DFT results

MEAM (force field) gives Co3Ni2 in R-3m an average volume per atom of 11 A^3/atom.
DFT (PBEsol) gives the (110) face of tetragonal Co4Ni in No. 87 (3.9 Å thick film) an average distance from each atom to its closest neighbor of 2.319 Å, a separation of the film's two opposite outermost atomic planes of 2.858 Å and a shortest interatomic distance of 2.302 Å.
hybrid DFT (HSE06) predicts that Al replacing Ga (AlGa) in monoclinic Ga2Si2O7 in No. 14 (1 out of 8) has a substitution energy E_sub of -2.9 eV.
r2SCAN+D3(BJ) gives P replacing Se (PSe) (site 1 of 3) in trigonal TiSn4S7Se3 in No. 156 (11.1% P substitution) a length of lattice vector a of 3.663 Å, a unit cell dimension c of 29.53 Å, a mean dopant-site bond length (CN = 3) of 2.464 Å and a change in cell volume per atom of -1.271 %.
r2SCAN+rVV10 predicts that monoclinic InGa2Se3 in No. 12 (remark: doubtful: it includes the strain energy of another functional's geometry) has a formation energy per atom of -0.6 eV per atom.
r2SCAN+rVV10 gives a neutral Se vacancy (site 3 of 4) in Ta3ReSe8 in Imm2 (24-atom cell) (remark: doubtful: the average over energy may be far from the value at the Fermi level itself, and can even change the other way) a density of states within about 0.4 eV of the Fermi energy of 0.217 states/eV per atom.
SevenNet-l3i5+D3(BJ) (machine-learned potential) gives the neutral Ta self-interstitial (Ta_{i}) in orthorhombic La2TaN3O in No. 71 (35-atom cell, μi = μi(pure element)) a defect formation energy of 2.8 eV.
hybrid DFT (HSE06) gives Co substituting for Si in reidite (ZrSiO4) in I41/a (1 in 4) a theoretical maximum bandgap in the neighbourhood of the Fermi energy of 2.115 eV, a theoretical highest occupied to lowest unoccupied eigenvalue gap of 1.868 eV, a M_tot per cell of 5 Bohr magnetons and a largest on-site spin moment of 3.262 Bohr magnetons. As measured, undoped ZrSiO4 (I41/amd) has a band gap of 7.1 eV (estimate from synchrotron-excited luminescence spectra).
DFT (PBEsol) predicts that monoclinic MnFePd2Ni4 in No. 6 has a length of lattice vector a of 7.254 Å, a cell parameter along the b axis of 3.625 Å, a unit cell dimension c of 8.114 Å and a cell angle beta (conventional cell) of 116.5 deg.
hybrid DFT (HSE06) predicts that neutral Li in an interstitial position (Li_{i}) in cubic RbMgBO3 in No. 198 (24-atom cell, μi = μi(pure element)) (remark: doubtful: it includes the strain energy of another functional's geometry) has a defect formation energy of 1.9 eV.
DFT (PBEsol) gives LaSnO in P4/nmm an incompressibility of 67 GPa.
hybrid DFT (HSE06) predicts that Fe substituting for Ag in Ag2CdGeS4 in Pmn21 (1 in 8) has a theoretical maximum bandgap in the neighbourhood of the Fermi energy of 0.776 eV, a theoretical highest occupied to lowest unoccupied eigenvalue gap of 0.396 eV, a M_tot per cell of 3 Bohr magnetons and a largest on-site spin moment of 2.866 Bohr magnetons. As measured, undoped Ag2CdGeS4 (orthorhombic, Pna2_1, Pna21) has a band gap of 2.32 eV.
HSE12 predicts that tetragonal PbTe3 in No. 129 has a theoretical bandgap of 0.0 eV.
hybrid DFT (HSE06) gives a neutral O monovacancy (VO) (site 4 of 6) in monoclinic MgCdZn4O6 in No. 6 (24-atom cell, μi = μi(pure element)) a defect formation energy of 2.6 eV.
optB88-vdW gives tetragonal ScNbAs in No. 129 a density of states within about 0.4 eV of the Fermi energy of 0.668 states/eV per atom.
HSE03 gives the (110) face of tetragonal Ca3SnSe4 in No. 123 (11.8 Å thick film) a conduction band minimum below the vacuum level of 2.5 eV.